{"compound": "C6H18Cl2N2Pd", "space_group": "C2/m", "method": "rVV10", "calculated bandgap energy [eV]": 1.99}
{"compound": "Ga2CrTeO8", "space_group": "Cmmm", "system": "+1.2% biaxial strain in the (001) plane", "method": "TM", "maximum spin magnetic moment on a single atom [Bohr magnetons]": 1.974, "strain energy [meV atom⁻¹]": 3.042, "average in-plane stress (tensile positive) [GPa]": 4.226}
{"compound": "ZrTiTa2N4", "space_group": "Pmm2", "system": "-1% biaxial strain in the (001) plane", "method": "LDA", "DOS within ~0.2 eV of EF [states/eV per atom]": 0.357}
{"compound": "NiWSb2", "space_group": "P6_3/mmc", "method": "r2SCAN", "second-order elastic constant C33 [GPa]": 227.0, "second-order elastic constant C44 [GPa]": 112.2, "polycrystalline Poisson's ratio ν (Hill average)": 0.290, "polycrystalline longitudinal elastic wave velocity vl [km s⁻¹]": 4.598, "polycrystalline transverse sound velocity [km s⁻¹]": 2.499, "Debye temperature (elastic) [K]": 312.5}
{"compound": "C7H7ClN2S", "space_group": "P-1", "system": "at 2 GPa", "method": "PET-OMAD-S+D3(BJ) (machine-learned potential)", "volume per atom [Å3/atom]": 9.5, "measured": "C7H7ClN2S (P-1) at ambient pressure: volume = 11.51 Å³/atom (100 K, diffraction)"}
{"compound": "Ti3Ge", "space_group": "Pm-3n", "method": "PBEsol", "volumetric mass density [g cm⁻³]": 5.800, "mean distance to the closest neighbouring atom [Å]": 2.566, "unit-cell edge length a [Å]": 4.984, "mean bond length between the Ti site and its 14 nearest neighbours [Å]": 2.896}
{"compound": "Hf3Ge2", "space_group": "P4/mbm", "system": "(001)-plane biaxial strain: -1.2%", "method": "SG4", "DOS within ~0.2 eV of EF [states/eV per atom]": 0.680, "strain energy [meV atom⁻¹]": 4.410, "average in-plane stress (tensile positive) [GPa]": -2.912}
{"compound": "In2B3N5", "space_group": "I-4m2", "system": "at 2 GPa", "method": "r2SCAN", "unit-cell edge length a [Å]": 2.845, "lattice parameter c [Å]": 22.30, "volumetric mass density [g cm⁻³]": 6.113, "mean distance to the closest neighbouring atom [Å]": 1.771, "distance from indium to the closest atom in its first coordination shell [Å]": 2.067, "maximum first-shell bond length around indium [Å]": 2.103}
{"compound": "Co2PtAl3", "space_group": "P4/mmm", "method": "TPSS", "DOS within ~0.2 eV of EF [states/eV per atom]": 0.319}
{"compound": "Ag2MnWO6", "space_group": "R3", "method": "r2SCAN", "magnetization M [μB per atom]": 0.30}
{"compound": "La4Pd5In", "space_group": "P4/mmm", "method": "PBEsol", "lowest optical phonon frequency at Γ (imaginary shown as negative) [cm⁻¹]": 23.63}
{"compound": "Bi3SbTe6", "space_group": "R-3m", "system": "R-3m atomic arrangement with 17% mixed pairs", "method": "r2SCAN", "remark": "doubtful: it includes the strain energy of another functional's geometry", "relative energy E_rel (reference: R3m ordering) [meV atom⁻¹]": -0.047}
{"compound": "Pd2Te3", "space_group": "R-3m", "method": "vdW-DF3-opt1", "formation energy [eV per atom]": -0.26}
{"compound": "LaCuSe2", "space_group": "P6_3/mmc", "method": "r2SCAN", "volume per atom [Å3/atom]": 33.5, "measured": "LaCuSe2 (P21/c): volume = 23.06 Å³/atom (diffraction)"}
{"compound": "Bi3O4At", "space_group": "P4/mmm", "method": "PET-MAD-S 1.6 (machine-learned potential)", "remark": "without LO-TO splitting", "ω_max(Γ) [cm⁻¹]": 465}
{"compound": "Ag7Tl", "space_group": "Fm-3m", "method": "PBEsol", "lowest optical phonon frequency at Γ (imaginary shown as negative) [cm⁻¹]": 59.70}